Q: What does PET-MAD-S 1.6 (machine-learned potential) give for Ba2Ag2In (Immm)?
A: The formation energy is -0.40 eV per atom.

Task: estimate the DFT-r2SCAN result for Sn2Ge3C (Cm).
Answer: formation energy 0.34 eV per atom

Task: estimate the DFT-HSE06 result for Y4GaN5 (Immm).
Answer: formation energy -1.38 eV per atom

Task: estimate the DFT-r2SCAN result for Sb2B3P4As (R3m).
Answer: formation energy 0.10 eV per atom

Q: What does DFT-PBEsol give for RbBe2BO3F2 (R32)?
A: The formation energy is -2.89 eV per atom.

Q: What does LAK give for TiTe4 (P4/mcc)?
A: The formation energy is -0.35 eV per atom.

Q: What does DFT-PBEsol give for MgB2O4 (C2/c)?
A: The formation energy is -2.61 eV per atom.

Task: estimate the DFT-r2SCAN result for Lu2S (P4/nmm).
Answer: formation energy -1.42 eV per atom

Task: estimate the DFT (LDA) result for Mg2Si (P4/nmm) (remark: doubtful: it includes the strain energy of another functional's geometry).
Answer: formation energy -0.08 eV per atom
As measured, Mg2Si (Fm-3m) has a formation enthalpy of -67 kJ/mol.

Q: What does DFT-HSE06 give for TiIrPt2 (P4/mmm) (remark: doubtful: it includes the strain energy of another functional's geometry)?
A: The formation energy is -0.94 eV per atom.

Q: What does RPA@r2SCAN give for NaKO (R3m) (remark: doubtful: it includes the strain energy of another functional's geometry)?
A: The formation energy is -1.25 eV per atom.

Q: What does PET-OMat-S (machine-learned potential) give for HgCu2Bi (Pmmn)?
A: The formation energy is 0.17 eV per atom.